DFT results

C7H9NO [Pc] by r²SCAN+rVV10 → V/N 8.4 Å^3/atom [lab value: volume = 8.97 Å³/atom (105 K, diffraction)]
PdHfTe$_2$ [P2$_1$/c, #14] by r²SCAN+rVV10 → energy above the convex hull 42 meV atom⁻¹, E$_{coh}$ per atom 4.84 eV/atom, crystallographic density D$_x$ 8.35 g/cc, SOC-corrected formation energy -0.795 eV/atom